Task: estimate the LDA result for Co$_{4}$PdFe (space group Pmm2).
Answer: Poisson's ratio (Hill average) 0.314, longitudinal speed of sound in a polycrystal 6.192 km/s, transverse speed of sound in a polycrystal 3.227 km/s and elastic Debye temperature 483.6 K

Q: What does TM give for Ag3Sn (space group P63/mmc) (remark: doubtful: it includes the strain energy of another functional's geometry)?
A: The formation energy is -0.08 eV per atom.
Experimentally, Ag3Sn (Pmmn) has a formation enthalpy of -18.8 kJ/mol (extrapolated from measurements at 327 to 427 K, at 298 K, by electromotive force measurements).

Task: estimate the r²SCAN result for CdS (space group P3m1).
Answer: hole mass (harmonic mean over directions) 0.370 m_e
Experimentally, CdS (wurtzite, P63mc) has a hole mass of 0.8 m_e.

Q: What does LDA+SOC give for ZrB$_{12}$ (space group Fm$\bar{3}$m)?
A: The density of states within about 0.4 eV of the Fermi level is 0.101 states/eV per atom.

Q: What does RPA@r2SCAN give for Ca$_{2}$SOCl$_{2}$ (space group C2)?
A: The formation energy is -2.32 eV per atom.

Q: What does MACE-MPA-0 (machine-learned potential) give for rocksalt CdTe (biaxial ε$_{∥}$ = +1.5%, (110) plane)?
A: The volume is 29.5 Å³ per atom.
In the lab, unstrained CdTe (F-43m) shows a volume of 34.01 Å³/atom (diffraction).

Task: estimate the HSE06 result for AlB$_{2}$ (space group P6/mmm) (ε_[1$\bar{1}$00] = -2%, uniaxial).
Answer: theoretical band gap 0.00 eV

Task: estimate the GLLB-SC result for Ga5N2P2As (space group C2221).
Answer: hole mass (harmonic mean over directions) 0.223 m_e

Task: estimate the PBEsol result for BaEu4Y4 (space group I4/mmm).
Answer: density 5.854 g/cm³, mean distance to the nearest neighbour 3.592 Å, lattice constant a 10.97 Å, lattice constant c 5.186 Å and mean distance from the Eu site to its 12 nearest neighbours 3.649 Å

Task: estimate the SOGGA11 result for Pt$_{5}$Pd$_{2}$Zn (space group I4/mmm) (biaxial ε$_{∥}$ = -2.4%, (100) plane).
Answer: density of states within about 0.2 eV of the Fermi level 0.995 states/eV per atom

Task: estimate the PBEsol result for Ti2PtAl3 (space group Cmmm).
Answer: formation energy -0.66 eV per atom

Task: estimate the LC-ωPBE result for C$_{18}$H$_{12}$F$_{4}$ (space group P$\bar{1}$).
Answer: theoretical smallest direct gap 6.768 eV

Q: What does r²SCAN give for Hf$_{3}$Nb$_{4}$N$_{7}$ (space group C2/m)?
A: The elastic Debye temperature is 562.4 K.

Q: What does HSE06 give for CuGe (space group P2$_{1}$3)?
A: The theoretical band gap is 0.00 eV.

Task: estimate the PBEsol result for Sr$_{4}$AuCd$_{3}$ (space group Pmm2) (remark: doubtful: it relaxed to a cell whose proportions differ from the given one's by over 8%).
Answer: density of states within about 0.2 eV of the Fermi level 0.853 states/eV per atom, shear modulus (Hill average) 10.11 GPa, Young's modulus (Hill average) 27.12 GPa, Poisson's ratio (Hill average) 0.341, longitudinal speed of sound in a polycrystal 2.721 km/s and transverse speed of sound in a polycrystal 1.336 km/s

Q: What does MACE-MPA-0 (machine-learned potential) give for NpCuPO (space group P4/nmm)?
A: The volume is 14.8 Å³ per atom.
As measured, it has a volume of 14.57 Å³/atom (100 K, diffraction).

Task: estimate the SCAN0 result for CrO (space group P4$_{2}$/mmc) (biaxial ε$_{∥}$ = -1.6%, (001) plane).
Answer: theoretical band gap 4.39 eV

Task: estimate the r2SCAN+D3(BJ) result for CdI2-type SnSe$_{2}$.
Answer: hole mass (harmonic mean over directions) 0.923 m_e

Q: What does HSE06 give for BiVF$_{6}$ (space group R$\bar{3}$)?
A: The magnetic moment is 0.25 μB per atom.

Q: What does HSE06 give for MgCu$_{2}$In$_{2}$S$_{5}$ (space group P1) (Cm ordering)?
A: The theoretical band gap is 1.31 eV.

Task: estimate the PET-MAD-S 1.6 (machine-learned potential) result for InAl$_{3}$SbAs$_{3}$ (space group P3m1).
Answer: lowest optical phonon at the zone centre (negative if imaginary) 41.15 cm⁻¹

Q: What does GW (G₀W₀@HSE06) give for CsNa2Sb (space group Fm-3m)?
A: The theoretical band gap is 1.76 eV.

Q: What does r²SCAN give for Ca$_{5}$Au$_{4}$Ga (space group P4/mmm)?
A: The formation energy is -0.75 eV per atom.

Task: estimate the r²SCAN result for CaAuZn$_{3}$ (space group I4mm).
Answer: formation energy -0.40 eV per atom